DFT results

Calculations on Ir1 Si2 Ti2 in C2/m with PET-OMAD-S (machine-learned potential) yield a volume per atom of 15 Å^3/atom. With r2SCAN, we obtain for the (11-20) surface plane of Be2 Mg1 P2 in P-3m1 (7.3 Å film) a surface formation energy of 0.9 J/m². With HLE17, we obtain for a film, in (10-11) orientation, of As2 La1 Zn2 (about 10 Å thick (on the ordered crystal's own axes), with Ga for the outermost Zn) an electronic density of states near the Fermi level (within about 0.2 eV) of 1.127 states/eV per atom. With HSE06, we obtain for the (100) surface plane of ordered GaAs0.8Sb0.2 in I-4m2 (6.1 Å film) an electron affinity of 4.6 eV. Calculations on the (110) surface of Nb5Mo in P4/mmm (4.6 Å film) with HSE06 yield an E_vac − EF of 4.5 eV. Calculations on a vanadium-for-Mo substitution in monoclinic double perovskite Sr2CaMoO6 (1 in 4) with HSE06 yield a calculated maximum gap around the Fermi energy of 2.454 eV, a calculated electronic gap between occupied and empty levels of 1.042 eV, a total spin magnetic moment of the cell of 1 Bohr magnetons and a highest spin magnetic moment among all atomic sites of 0.273 Bohr magnetons. Measurements on undoped Sr2CaMoO6 (P21/c) find an optical gap of 2.7 eV (at room temperature, from the onset of optical absorption). With PBEsol, we obtain for the (010) surface plane of Ir1 Rh1 W1 in P2_1/m (8.7 Å film) an E_vac − EF of 5.2 eV. Calculations on Au1 Ba1 Ge2 in Cmcm with PET-MAD-S 1.6 (machine-learned potential) yield a volume per atom of 25 Å^3/atom. With mBEEF, we obtain for neutral V_Ag in Ag1 Au4 Nb1 in P4/mmm (24-atom cell) an electronic density of states near the Fermi level (within about 0.4 eV) of 0.474 states/eV per atom. Calculations on a neutral Zr-on-Cu antisite in ZrRh2Cu in Fm-3m (32-atom cell, from the pure elements) with SOGGA yield a defect formation enthalpy ΔHf of -1.9 eV. With SevenNet-l3i5 (machine-learned potential), we obtain for neutral V_O (next to 1 Ir) in In2 Ir1 O6 in Pnnm (36-atom cell, from the pure elements) a defect formation enthalpy ΔHf of 1.3 eV. Calculations on the (110) surface of Rh2CoAl in Fm-3m (8.3 Å film) with PBEsol yield an electronic density of states near the Fermi level (within about 0.2 eV) of 1.216 states/eV per atom and a highest spin magnetic moment among all atomic sites of 2.084 Bohr magnetons. With PET-OMAD-S (machine-learned potential), we obtain for Au2InSn in Pmmn a frequency of the lowest Γ-point optical mode (negative values denote imaginary frequencies) of 33.87 cm-1. With HSE06, we obtain for the (110) surface plane of Cu2 Hg1 S2 Se2 Si1 in Fmm2 (8.3 Å film) a calculated VBM–CBM gap of 0.6 eV. With HISS+SOC, we obtain for the (010) surface plane of Bi1 K3 O4 in P-1 (12.3 Å film) a calculated Eg^dir of 3.571 eV. With HSE12, we obtain for the (11-20) surface plane of Be1 Cd3 S2 Te2 in R3m (6.3 Å film) a calculated Eg^dir of 2.769 eV. With r2SCAN+rVV10, we obtain for Pb_Sb in Cd1 Sb2 in P-3m1 (1 in 18) an electronic density of states near the Fermi level (within about 0.4 eV) of 0.412 states/eV per atom. Calculations on In_Sn in ordered Sn0.5Ge0.5O in P4/nmm (1 in 8) with DD-RSH-CAM (remark: doubtful) yield a calculated maximum gap around the Fermi energy of 0.449 eV. With PBEsol, we obtain for Ag3 Mg4 Sn1 in R-3m a frequency of the lowest Γ-point optical mode (negative values denote imaginary frequencies) of 55.89 cm-1. With PBEsol, we obtain for Cu3 Ni1 in Pm-3m an electronic density of states near the Fermi level (within about 0.4 eV) of 0.702 states/eV per atom. Calculations on a (0001) film of NbAu4 (about 12 Å thick ({111} on the underlying cubic axes), with Ni for the outermost Au) with r2SCAN yield an electronic density of states near the Fermi level (within about 0.2 eV) of 1.148 states/eV per atom, a degree of spin polarisation around EF of -58.55 % and a highest spin magnetic moment among all atomic sites of 0.935 Bohr magnetons. With SG4, we obtain for Mo5 N8 V3 in P-3m1 an electronic density of states near the Fermi level (within about 0.4 eV) of 0.477 states/eV per atom. Calculations on F substituting for O in Zr5Pb3O in P63/mcm (1 in 4) with SevenNet-l3i5 (machine-learned potential) yield a ΔE_sub of 0.7 eV. With rVV10, we obtain for Ga_Co (site 1 of 2) in Co4 Ni15 Pt1 in P4/mmm (25% Ga) an electronic density of states near the Fermi level (within about 0.4 eV) of 1.333 states/eV per atom, a degree of spin polarisation around EF of -57.25 %, a total spin magnetic moment of the cell of 13.27 Bohr magnetons and a highest spin magnetic moment among all atomic sites of 1.685 Bohr magnetons. With r2SCAN, we obtain for the (100) surface plane of Ir2 Mo1 Ti3 in Cmmm (4.4 Å film) an electronic density of states near the Fermi level (within about 0.2 eV) of 0.907 states/eV per atom. Calculations on a neutral W-on-Ru antisite in WRuGe2 in Fm-3m (32-atom cell, from the pure elements) with MS-B86bl (remark: doubtful: it includes the strain energy of another functional's geometry) yield a defect formation enthalpy ΔHf of 0.3 eV. With LDA, we obtain for Sn_P in Au1 Ca1 P1 in P6_3/mmc (1 in 8) (remark: doubtful) a total spin magnetic moment of the cell of 0.474 Bohr magnetons and a highest spin magnetic moment among all atomic sites of 0.030 Bohr magnetons. With vdW-DF, we obtain for the (110) surface plane of Fe5 Pd1 Pt4 in P2/m (9.2 Å film) an E_vac − EF of 4.5 eV. With r2SCAN, we obtain for Li_Nb in cubic perovskite BaNbO3 in Pm-3m (1 in 8) a ΔE_sub of -0.5 eV. Calculations on the (001) surface of ZrVSb in I4/mmm (14.3 Å film) with PET-OMAD-S (machine-learned potential) yield a surface formation energy of 1.2 J/m². Calculations on Mn_Ni in Ir1 Ni2 Zn3 Zr3 in P-62m (1 in 6) with PBEsol yield a ΔE_sub of 1.2 eV. Calculations on a film, in (10-10) orientation, of Au3 Rh2 Y3 (about 12 Å thick (on the ordered crystal's own axes), with Pd for the outermost Rh) with PBEsol (remark: doubtful) yield an electronic density of states near the Fermi level (within about 0.2 eV) of 0.599 states/eV per atom.